V9Cr3B8 (P2/m) by GGA-PBE -> lattice constant a 5.663 Å, lattice constant b 3.005 Å, lattice constant c 11.33 Å, β of the conventional cell 90.00 °
Rb2PdCl4 (P4/mmm), +0.8% biaxial strain in the (001) plane by GGA-PBE -> lattice constant a 7.395 Å, lattice constant c 4.415 Å, density 2.883 g/cm³, mean distance to the nearest neighbour 2.650 Å, shortest distance from Pd to its first shell of neighbours 2.336 Å, longest distance from Pd to its first shell of neighbours 2.336 Å [measured: unstrained Rb2PdCl4 (P4/mmm): a = 7.228, c = 4.34 Å (quoted from Marchée and van Rosmalen)]
2H-tin disulfide (P-3m1), +1% uniaxial deformation along [1-100] by PBE+D3(BJ) -> lattice constant a 3.693 Å, lattice constant c 5.779 Å, density 4.475 g/cm³, mean distance to the nearest neighbour 2.582 Å, shortest distance from S to its first shell of neighbours 2.582 Å, longest distance from S to its first shell of neighbours 2.596 Å [measured: unstrained SnS2 (P-3m1): a = 3.651, c = 5.904 Å (single crystal, vapor transport, 750-700 C, X-ray diffraction); unstrained SnS2 (hexagonal, P-3m1): density = 4.5 g/cm³]
trigonal InGa₅SbAs₅ (P3m1), under biaxial strain of +1% in the (0001) plane by r²SCAN -> lattice constant a 4.157 Å, lattice constant c 20.11 Å, density 5.294 g/cm³, mean distance to the nearest neighbour 2.477 Å, shortest distance from In to its first shell of neighbours 2.592 Å, longest distance from In to its first shell of neighbours 2.821 Å
monoclinic Zn₄Se₃Te (Cm), +1% uniaxial deformation along [010] by GGA-PBE -> lattice constant a 13.70 Å, lattice constant b 4.184 Å, lattice constant c 7.136 Å, density 5.170 g/cm³, mean distance to the nearest neighbour 2.504 Å, shortest distance from Te to its first shell of neighbours 2.624 Å
tetragonal SrPbTi₂O₆ (I-42m), +2% uniaxial deformation along [001] by GGA-PBE -> lattice constant a 5.547 Å, lattice constant c 8.079 Å, density 6.501 g/cm³, mean distance to the nearest neighbour 2.123 Å, shortest distance from Sr to its first shell of neighbours 2.681 Å, longest distance from Sr to its first shell of neighbours 2.956 Å
SnSi4CGe4 (R3m), at 2 GPa by GGA-PBEsol -> lattice constant a 3.799 Å, lattice constant c 47.49 Å, density 4.477 g/cm³, mean distance to the nearest neighbour 2.301 Å, shortest distance from Si to its first shell of neighbours 2.239 Å, longest distance from Si to its first shell of neighbours 2.378 Å
monoclinic Y₂GeSnO₇ (Cm), under biaxial strain of -0.75% in the (010) plane by GGA-PBE -> lattice constant a 6.864 Å, lattice constant b 9.518 Å, lattice constant c 5.238 Å, density 4.765 g/cm³, mean distance to the nearest neighbour 1.921 Å, shortest distance from Ge to its first shell of neighbours 1.748 Å